{"compound": "ordered GaP0.25Sb0.75", "space_group": "Pmm2", "system": "at the lattice parameters of In4PSb3", "method": "PBEsol", "avg. NN distance rNN [Å]": 2.672, "mean Ga-site bond distance (CN = 4) [Å]": 2.756}
{"compound": "TaWMo2N2", "space_group": "P21/m", "method": "PBEsol", "DOS near EF (about ±0.4 eV) [states/eV per atom]": 0.326}
{"compound": "MgZnO2", "space_group": "Cm", "system": "-0.75% biaxial strain in the (001) plane", "experiment": "MgZnO2 (alloy, P63mc): band gap = 4.5 eV (film)", "method": "LDA", "calculated lowest direct bandgap [eV]": 2.081}
{"compound": "MgSnV2O8", "space_group": "Amm2", "method": "PBE", "volume per atom [Å³/atom]": 12.5}
{"compound": "AgAsSe2", "space_group": "R-3m", "system": "at 1.5 GPa", "experiment": "AgAsSe2 (R-3m) at ambient pressure: volume = 22.54 Å³/atom (diffraction)", "method": "r²SCAN+D3(BJ)", "volume per atom [Å³/atom]": 20.6}
{"compound": "Bi2TiAlO6", "space_group": "P4/mmm", "system": "at 3 GPa", "method": "PBE", "length of lattice vector a [Å]": 3.875, "unit cell dimension c [Å]": 7.727, "crystallographic density Dx [g/cm³]": 8.428, "avg. NN distance rNN [Å]": 2.065, "d_min(Bi–first shell) [Å]": 2.655, "longest Bi bond length in the first coordination shell [Å]": 2.819}
{"compound": "gallium(III) phosphide", "space_group": "P-6m2", "method": "AM05", "remark": "doubtful: it includes the strain energy of another functional's geometry", "relative energy vs. the R-3m polymorph [meV/atom]": 354.6}
{"compound": "Rb2TlScCl6", "space_group": "Fm-3m", "method": "PBEsol", "volume per atom [Å³/atom]": 32.2}
{"compound": "KRbSeBr6", "space_group": "P42/mmc", "method": "PBE", "crystallographic density Dx [g/cm³]": 3.628, "avg. NN distance rNN [Å]": 2.870, "length of lattice vector a [Å]": 7.625, "unit cell dimension c [Å]": 10.75}
{"compound": "ordered Sn0.375Si0.625", "space_group": "Cmm2", "method": "HSE06", "calculated E_gap [eV]": 0.34}
{"compound": "silver(I) telluride", "space_group": "I4/mmm", "experiment": "Ag2Te (P21/c): band gap = 0.06 eV", "method": "HSE06+D3(BJ)", "remark": "doubtful: the step to a band edge, which was taken from another method's bands, may not hold here", "calculated E_gap [eV]": 0.00}
{"compound": "ordered ScHf2.5Zr0.5N", "space_group": "Amm2", "system": "ε_biax = -1.5% in the (100) plane", "method": "PBEsol", "DOS near EF (about ±0.2 eV) [states/eV per atom]": 0.636, "E_strain [meV/atom]": 7.255, "mean in-plane normal stress in the tension-positive convention [GPa]": -4.262}